Computed values

Na₃Fe₄As₂P₂ [I4/mmm] by r2SCAN => volume 18 A^3/atom
TiFeAs [P-62m] by r2SCAN+rVV10 => D_calc 7.18 g cm⁻³, energy above the convex hull of competing phases 17 meV atom⁻¹, cohesive energy of the solid 5.00 eV per atom, Fermi-level density of states 0.47 per eV per atom
scheelite-type hafnium germanate by PBEsol, quasi-harmonic to first order => αc (300 K, PBEsol) 7.0 ppm/°C
strontium tetraborate [C2] by r2SCAN => static dielectric constant 9
strontium pentafluoroaluminate [C2/c] by HSE06 => calculated smallest valence-to-conduction band separation at the same k-point 9.30 eV
sodium nickel dioxide [C2/c] by r2SCAN+U => calculated smallest valence-to-conduction band separation at the same k-point 0.60 eV
MnReO₄ [P-1] by r2SCAN+U => formation energy from the elements -1.9 eV per atom
Fe₃Al₂Si₃ [P-1] by HSE06 => calculated band gap Eg 1.0 eV [experiment: band gap 0.18 eV (polycrystal, Arrhenius plot of resistivity)]